First-principles data

* Sn3PbSe4, sheet: DFT-PBEsol (remark: doubtful) ionization potential (IP) 4.34 eV
* antimonselite (Sb$_{2}$Se$_{3}$), 2D slab, 2 layers: rev-vdW-DF2 ionization potential (IP) 5.21 eV; vs experiment: Sb2Se3 (orthorhombic, Pbnm setting, Pnma): ionisation energy = 5.13 eV ((100) face, XPS valence band edge and secondary electron cut-off)